Calculated properties

## CoNiAlIn (space group #139)
RPBE results
remark: doubtful: it includes the strain energy of another functional's geometry
formation enthalpy: -0.2 eV/atom

## Ba₂SrCl₆ (space group #189)
PBE+D4 results
formation enthalpy: -2.8 eV/atom

## LaYAl₂O₆ (space group #155)
DFT (LDA) results
formation enthalpy: -3.7 eV/atom

## HfSnSe₃Te (space group #156)
rev-vdW-DF2 results
remark: doubtful: it includes the strain energy of another functional's geometry
formation enthalpy: -0.7 eV/atom

## InGa₂AlO₆ (space group #146)
PBE+D3(BJ) results
remark: doubtful: it includes the strain energy of another functional's geometry
formation enthalpy: -2.1 eV/atom

## Sn₃SiO₈ (space group #12)
r2SCAN+D3(BJ) results
formation enthalpy: -2.1 eV/atom

## SrPbS₂O₆ (space group #6)
SevenNet-l3i5 (machine-learned potential) results
formation enthalpy: -1.7 eV/atom

## clinoenstatite-type magnesium metagermanate
PBE+D3(BJ) results
remark: doubtful: it includes the strain energy of another functional's geometry
formation enthalpy: -2.2 eV/atom
observed: MgGeO3 (phase not stated): formation enthalpy = -1208.3 kJ/mol, or -2.5046 eV/atom (298 K)

## bismuth oxyselenide (Bi₂O₂Se) (space group #139)
DFT (LDA) results
formation enthalpy: -1.2 eV/atom
observed: formation enthalpy = -438 kJ/mol, or -0.907 eV per atom (give or take 0.035, at 298 K, from decomposition pressures)

## Cd3ZnSe4 (space group Pmm2)
PET-OMat-S+D3(BJ) (machine-learned potential) results
formation enthalpy: -0.6 eV/atom

## CdMgTe2 (space group I-42d)
DFT-PBEsol results
formation enthalpy: -0.6 eV/atom

## AlIn₄GaN₆ (space group #8)
PET-MAD-S 1.6 (machine-learned potential) results
formation enthalpy: -0.5 eV/atom

## Ga₂Al₂SbAs₃ (space group #42)
DFT-PBE results
formation enthalpy: -0.3 eV/atom

## Ge4Si (space group C2/m)
SevenNet-0 (machine-learned potential) results
formation enthalpy: 0.0 eV/atom

## Ir₂Pd₃ (space group #71)
PET-OMat-S (machine-learned potential) results
formation enthalpy: 0.1 eV/atom

## NbSnS₂Se₂ (space group #10)
PBE+D3(BJ) results
formation enthalpy: -0.6 eV/atom

## GaAl₂Sb₃ (space group #156)
DFT-PBE results
formation enthalpy: -0.2 eV/atom

## BiSbSTe₂ (space group #160)
PET-OMAD-S+D3(BJ) (machine-learned potential) results
formation enthalpy: -0.3 eV/atom

## Cs4IrCuC4 (space group P-3m1)
MACE-MPA-0 (machine-learned potential) results
formation enthalpy: 0.1 eV/atom

## Hf₂ZrCN₂ (space group #107)
PET-OMat-S (machine-learned potential) results
formation enthalpy: -1.6 eV/atom

## In₄AsSbP₂ (space group #38)
DFT-PBE results
formation enthalpy: -0.2 eV/atom

## Na₂CdPb (space group #216)
DFT (LDA) results
remark: doubtful: it includes the strain energy of another functional's geometry
formation enthalpy: -0.1 eV/atom

## TaNI (space group #156)
PET-OMat-S (machine-learned potential) results
remark: doubtful: it includes the strain energy of another functional's geometry
formation enthalpy: -0.3 eV/atom

## ScAl2B5N8 (space group Cm)
DFT (r2SCAN) results
formation enthalpy: -1.0 eV/atom